Simulation summary

CaInSiH [P3m1] by LDA → volume 18 Å3/atom
Y₂GaSi₂ [Immm] by PET-MAD-S 1.6 (machine-learned potential) → Hill-averaged shear modulus GH 47.79 GPa, Young's modulus E in the Hill approximation 116.7 GPa, VRH Poisson's ratio 0.221, longitudinal acoustic velocity (polycrystalline average) 5.201 km s⁻¹, speed of sound (shear waves, polycrystal) 3.112 km s⁻¹, Debye temperature derived from elastic moduli 375.0 K
Cd₃ZnTe₄ [R3m] by r2SCAN (remark: doubtful) → phonon thermal conductivity along the c-axis at room temperature 3.788 W/(m·K)
InZrAg [P6₃/mmc] by HSE06 → volume 21 Å3/atom
MgScAlS4 [Imma] by LDA (remark: doubtful: it includes the strain energy of another functional's geometry) → E_f -1.6 eV/atom
In₄NAs₂Sb [I4̄] by LDA → E_f -0.1 eV/atom
Cu₂SnCl₆ [R3], +3% biaxial strain in the (0001) plane, other dimensions held by PBEsol → calculated bandgap 0.7 eV
Ca₂N₂F [C2/c] by HSE06 → calculated bandgap 0.0 eV
TaPd₃ [P6₃/mmc] by r2SCAN → volume 15 Å3/atom [experiment: TaPd3 (I4/mmm): volume = 15.01 Å³/atom (diffraction)]
Mg₆SSe₂Te₃ [Pm], -1.2% biaxial strain in the (100) plane by PBEsol → lowest zone-center optical phonon frequency (negative if imaginary) 34.16 cm⁻¹, average ε∞ 5.239, directionally averaged long-wavelength refractive index 2.289
Fe₆SnGe [P4/mmm] by HISS → D(E) averaged from about 0.2 eV below to about 0.2 eV above EF 0.282 states/eV per atom, spin polarization ratio near the Fermi energy -28.97 %, maximum local spin moment 3.251 Bohr magnetons
LaTiAs₂ [R3̄m] by PBEsol → bulk modulus B 95 GPa
Mn₇Pd [Im3̄m] by r2SCAN (remark: without LO-TO splitting) → highest-frequency Γ mode without LO–TO splitting 265 cm⁻¹
CuGaI₄ [I4̄], at 2 GPa by r2SCAN → lowest zone-center optical phonon frequency (negative if imaginary) 50.44 cm⁻¹
CdSiBr₆ [R3̄] by SG4 → bulk modulus B 24 GPa
SrMg2As2 [P-3m1], +1.5% uniaxial strain along [0001] by PBEsol → a 4.387 Å, c 7.453 Å, crystal density 3.825 g/cm³, mean nearest-neighbour (NN) spacing 2.770 Å, d_min(As–first shell) 2.665 Å, longest center-to-vertex distance in the As coordination polyhedron 2.740 Å
MoCoNi2Al2 [I4/mmm] by r2SCAN (remark: doubtful) → speed of sound (shear waves, polycrystal) 3.587 km s⁻¹, Debye temperature derived from elastic moduli 518.1 K
Ba₂SrSnO [P4/mmm] by r2SCAN → E_f -1.6 eV/atom
CsYSe2 [P-3m1] by BLYP → volume 35 Å3/atom
AgHS [Aem2], +0.75% biaxial strain in the (100) plane by LDA (remark: doubtful: it relaxed to a cell whose proportions differ from the given one's by over 8%) → lowest zone-center optical phonon frequency (negative if imaginary) 53.15 cm⁻¹
RbK₂Ag₃Sb₂ [R3̄m] by PET-MAD-S 1.6 (machine-learned potential) → Hill-averaged shear modulus GH 10.15 GPa, Young's modulus E in the Hill approximation 26.03 GPa, C11 32.09 GPa, C12 11.69 GPa, C13 13.45 GPa, C33 38.78 GPa
TaPd₂ [Cmcm] by HSE06 (remark: doubtful) → volume 16 Å3/atom [experiment: TaPd2 (Immm): volume = 15.36 Å³/atom (diffraction)]
B2 MnRh by PBEsol → volume 13 Å3/atom [experiment: volume = 14.10 Å³/atom (diffraction)]
CaCdBr₂ [R3̄m] by PET-OMat-S (machine-learned potential) (remark: doubtful: it relaxed to a cell whose proportions differ from the given one's by over 8%) → bulk modulus B 8 GPa